- monoclinic gallium monotelluride, 2D sheet, 2 layers: PBE+D3 (remark: doubtful: the k-mesh, or the interpolation on it, may be too coarse) CBM depth below vacuum 3.91 eV
- ordered Hg0.5Mg0.5Te (space group R3m), (11-20) facet, 9.2 Å film: DFT-PBEsol CBM depth below vacuum 4.07 eV
- PbSbO2Br (space group I4mm), (100) surface, 5.9 Å film: DFT-HSE06 CBM depth below vacuum 3.99 eV
- CaZn2As2 (space group P-3m1), (10-11) surface, 9.7 Å film: PW91 CBM depth below vacuum 3.74 eV
- InGaNSb (space group P3m1), (11-20) facet, 7.7 Å film: PBE+D3(BJ) CBM depth below vacuum 4.31 eV
- Ga3PAs2 (space group Imm2), (100) facet, 5.9 Å film: HSE06@PBE CBM depth below vacuum 4.65 eV
- zinc blende tin monocarbide, (110) facet, 10.8 Å film, hydrogen-capped: DFT (LDA) CBM depth below vacuum 2.99 eV
- ilmenite-type MgSnO3 (space group R-3), (0001) surface, 18.8 Å film: DFT-PBEsol CBM depth below vacuum 3.35 eV
- monoclinic HfO2 (space group P21/c), (010) surface, 10.4 Å film: HSE06@PBE CBM depth below vacuum 1.55 eV; vs measured: HfO2 (phase not stated): electron affinity 2.7 eV
- dithallium oxide (space group R-3m), 2D sheet, 1 layer: HSE03 CBM depth below vacuum 3.82 eV
- orthorhombic LaScO3 (space group Pnma), (001) surface, 8.5 Å film: DFT-PBEsol CBM depth below vacuum 2.16 eV
- InGaNAs (space group P3m1), (11-20) facet, 5.6 Å film: DFT-r2SCAN CBM depth below vacuum 4.62 eV
- ordered Ga0.5Al0.5As (space group P3m1), (11-20) facet, 4.0 Å film: DFT-r2SCAN CBM depth below vacuum 3.64 eV
- 3R-WS2 (space group R3m), sheet, 1 layer: DFT (LDA) CBM depth below vacuum 4.04 eV
- tiemannite (mercury(II) selenide), (110) facet, 4.3 Å film: r2SCAN+rVV10 CBM depth below vacuum 4.20 eV
- Ge2N2O (space group Cmc2_1), (010) facet, 5.8 Å film: DFT-PBEsol CBM depth below vacuum 4.82 eV
- CdZnS2 (space group P3m1), (11-20) surface, 9.8 Å film: DFT-PBEsol CBM depth below vacuum 4.11 eV
- zirconium disulphide (space group Pca2_1), (100) facet, 9.6 Å film: DFT (LDA) CBM depth below vacuum 3.41 eV
- BeZn3S3Se (space group P3m1), (11-20) facet, 3.7 Å film: DFT-PBEsol CBM depth below vacuum 3.00 eV
- GaAl2As3 (space group P3m1), (11-20) facet, 8.0 Å film: HSE06@PBE CBM depth below vacuum 3.92 eV
- Bi2TeSe2 (space group C2/m), sheet, 2 layers: PBE+D4 CBM depth below vacuum 4.79 eV
- alpha-quartz silicon(IV) oxide, (0001) facet, 9.1 Å film: DFT-PBE CBM depth below vacuum 4.56 eV; vs measured: SiO2 (amorphous): electron affinity 0.9 eV (298 K)
- Sb2Se2Te (space group R-3m), 2D sheet, 2 layers: r2SCAN+D3(BJ) (remark: doubtful: the k-points may have missed a band edge, or a crossing of bands) CBM depth below vacuum 4.62 eV
- α-germanium(II) selenide, 2D sheet, 2 layers: HSE06@PBE CBM depth below vacuum 3.30 eV; vs measured: GeSe (Pnma): electron affinity 4.27 eV (ionisation energy less the band gap)
- ordered MgSe0.75Te0.25 (space group Cm), (010) facet, 10.8 Å film: DFT (LDA) CBM depth below vacuum 3.64 eV
- gallium monoarsenide, (110) facet, 10.0 Å film: revPBE CBM depth below vacuum 4.03 eV; vs measured: electron affinity 4.07 eV (single crystal, (110) face, photoelectric threshold minus gap)
- In2GaP3 (space group P3m1), (11-20) facet, 10.1 Å film: HSE06@PBE CBM depth below vacuum 3.97 eV
- InGaAs2 (space group Pmn21), (100) surface, 4.1 Å film: DFT-PBEsol CBM depth below vacuum 3.69 eV
- Mg3H2Cl4, (100)-oriented film, about 7 Å thick (on the ordered crystal's own axes), with Br for the outermost Cl: DFT-PBEsol CBM depth below vacuum 3.05 eV
- SrCaTi2O6, (100)-oriented film, about 8 Å thick, with S for the outermost O: r2SCAN+D3(BJ)-ATM CBM depth below vacuum 5.69 eV
- Al3NPAs (space group P3m1), (11-20) facet, 7.3 Å film: DFT-PBE CBM depth below vacuum 3.84 eV
- BeTe (space group F-43m), (110) surface, 9.9 Å film: LAK CBM depth below vacuum 3.30 eV